formula; space group; system; theory; result; lab value
Sb4O5Br2; P21/c; -; r2SCAN+rVV10; magnetic moment per atom 0.00 μ_B/atom; -
Cs2BaCaSb2; P-4m2; -; r2SCAN+rVV10; heat of formation -0.96 eV/atom; -
YNi4Au; F-43m; NM calculation; r2SCAN meta-GGA; heat of formation -0.34 eV/atom; -
NaAcSiSe4; P21; -; r2SCAN+rVV10; heat of formation -1.42 eV/atom; -
Cd3MnSe4; P-43m; -; r2SCAN meta-GGA; "crystallographic density D_x 5.27 g/cm3; energy relative to the most stable decomposition products 6 meV/atom; cohesion energy 2.87 eV/atom"; -
RbMgAs; P-6m2; -; r2SCAN meta-GGA; "crystallographic density D_x 3.17 g/cm3; cohesion energy 2.45 eV/atom"; -
KLiS; P4/nmm; -; r2SCAN meta-GGA; heat of formation -1.43 eV/atom; -
K2LiGaAs2; Ibam; -; GGA-PBE; magnetic moment per atom 0.00 μ_B/atom; -
Ti9Sn2B2S6; P-6m2; -; GGA-PBE; "crystallographic density D_x 5.19 g/cm3; energy relative to the most stable decomposition products 23 meV/atom; cohesion energy 5.62 eV/atom; electronic DOS g(E_F) 0.32 per eV per atom"; -
Na2BaMg2Ge2; R-3m; -; GGA-PBE; heat of formation -0.25 eV/atom; -
CsPbSb; P-4m2; -; HSE06 hybrid DFT; computed band gap 0.85 eV; -
marcasite-type NaO2; -; -; r2SCAN meta-GGA; atomic volume 13.2 Å³/atom; volume = 13.53 Å³/atom (diffraction)
Na3Mo2Br9; P1; -; r2SCAN+rVV10; atomic volume 28.1 Å³/atom; -
cubic Laves phase TiBe2; -; -; GGA-PBEsol; atomic volume 10.8 Å³/atom; -
BaSr2O2(O2); Immm; -; r2SCAN meta-GGA; magnetic moment per atom 0.00 μ_B/atom; -
Hf3Sn2S8; R-3m; -; GGA-PBE; atomic volume 26.4 Å³/atom; -
ZrBrCl; Pnma; -; HSE06 hybrid DFT; computed direct band gap 1.07 eV; -
BaPdO2; P4/mmm; -; r2SCAN meta-GGA; magnetic moment per atom 0.00 μ_B/atom; -
YOsIrB2; Fdd2; -; GGA-PBE; computed band gap 0.00 eV; -
Li2Co2(SO4)3; Fmm2; -; r2SCAN+U; "crystallographic density D_x 3.38 g/cm3; energy relative to the most stable decomposition products 23 meV/atom"; -
Sn3Ge2Br8; P3m1; -; r2SCAN+rVV10; atomic volume 32.6 Å³/atom; -
YWN3; Ama2; start: r²SCAN; GW (G0W0 from r2SCAN); computed band gap 2.43 eV; -
Cu2ZnGeSe4; Pmn21; -; HSE06 hybrid DFT; computed band gap 0.94 eV; Cu2ZnGeSe4 (phase not stated): band gap = 1.63 eV (direct)
RbSbCl6; C2/c; -; GGA-PBE; magnetic moment per atom 0.00 μ_B/atom; -
Ti3MoAs2; P21/m; -; r2SCAN meta-GGA; heat of formation -0.80 eV/atom; -
FeTiO3; P42/nmc; -; r2SCAN+U; "highest magnetic moment on any atom 3.55 μB; saturation magnetization 0.00 T; energy of the lowest non-ferromagnetic order relative to the ferromagnetic state -16 meV per magnetic atom"; FeTiO3 (ilmenite, R-3): ordered moment = 4 μB (for Fe)
YF3; Pm-3m; -; r2SCAN meta-GGA; magnetic moment per atom 0.00 μ_B/atom; -
BaCo4InO7; F-43m; -; r2SCAN+U; "crystallographic density D_x 5.83 g/cm3; electronic DOS g(E_F) 0.62 per eV per atom"; -
KNaAl2S4; P21; -; r2SCAN+rVV10; magnetic moment per atom 0.00 μ_B/atom; -
KCuSc2S4; Cmcm; -; HSEsol; computed band gap 1.62 eV; -
Cs2Zn3S4; C2/c; -; HSE06 hybrid DFT; "computed direct band gap 3.24 eV; crystallographic density D_x 4.10 g/cm3; energy relative to the most stable decomposition products 42 meV/atom"; Cs2Zn3S4 (Cs2Mn3S4 type, Ibam): density = 4.22 g/cm³ (directly measured density)
YNiF7; P21; -; r2SCAN meta-GGA; heat of formation -2.90 eV/atom; -